Simulation summary

r2SCAN+rVV10 run on CsTaWN4 in No. 166 finished: net magnetic moment μ = 0.00 Bohr magnetons per atom
r²SCAN run on Mg24Pt16Zn9 in No. 160 finished: ρ = 8.54 g/cc, formation energy ΔEcp relative to the most competing phases = 38 meV atom⁻¹, cohesive energy (E_coh) = 3.63 eV per atom, total density of states (TDOS) at EF = 0.34 per eV per atom
r2SCAN+D4 run on Sr3VSe5 in No. 62 finished: net magnetic moment μ = 0.00 Bohr magnetons per atom
r²SCAN run on Ni2CuAl in No. 139 finished: ρ = 7.67 g/cc, formation energy ΔEcp relative to the most competing phases = 8 meV atom⁻¹, cohesive energy (E_coh) = 4.58 eV per atom, total density of states (TDOS) at EF = 0.29 per eV per atom
r²SCAN run on Ni3PdSi4 in No. 11, interstitial He atom finished: change in total magnetic moment of the cell on adding one He atom = 0.00 μB
r²SCAN run on Ni4TlPb4Bi8 in No. 4 finished: heat of formation = 0.01 eV per atom
DD-r2SCANH with spin-orbit coupling run on Li3La8CuNb4O24 in No. 2 finished: calculated energy gap = 2.69 eV
r²SCAN run on SrCa4O5 in I4/m finished: CB to CB+1 separation ΔE at the CBM k-point = 1.85 eV, minimum splitting between the top two valence bands near the VBM = 0.00 eV, lowest hole effective mass in any crystal direction = 0.50 m_0, hole effective mass in the heaviest direction = 8.33 m_0, magnitude of the exchange splitting of the valence band edge = 0.00 eV, VB1–VB2 splitting at the VBM = 0.04 eV
r2SCAN+rVV10 run on cadmium orthosilicate in No. 148 finished: bulk modulus K = 55 GPa [measured: Cd2SiO4 (Fddd): bulk modulus = 119.2 GPa (single crystal, 298 K, single-crystal X-ray diffraction in a diamond-anvil cell to 9.51 GPa)]
HSE06 run on Mg3(PO4)2 in Cmce finished: calculated energy gap = 7.02 eV
r²SCAN run on (101) YCu6Ga6 surface in No. 71 (remark: on the YCu2Ga2 side of (101), N next to Y, H to Cu and Y) finished: energy barrier for NH3 dissociation from the molecularly adsorbed state (r²SCAN) = 1.06 eV, r2SCAN TS energy for NH3 dissociation relative to the gas-phase molecule and clean surface = -0.07 eV
r²SCAN run on (112) Mg2Ni3Pt surface in No. 63 finished: work function Φ = 4.00 eV
r²SCAN run on CsPrO2 in P63/mmc finished: shear modulus G = 35 GPa, Young's modulus = 91 GPa
r²SCAN run on CeZrC2 in R-3m, (10-14) surface, slab: large finished: r²SCAN ΔE_ads(F) = -1.37 eV
r²SCAN run on wurtzite beryllium selenide finished: bulk modulus K = 79 GPa [measured: BeSe (zincblende, F-43m): bulk modulus = 92 GPa]
r²SCAN run on ScTiN in No. 216 finished: net magnetic moment μ = 0.00 Bohr magnetons per atom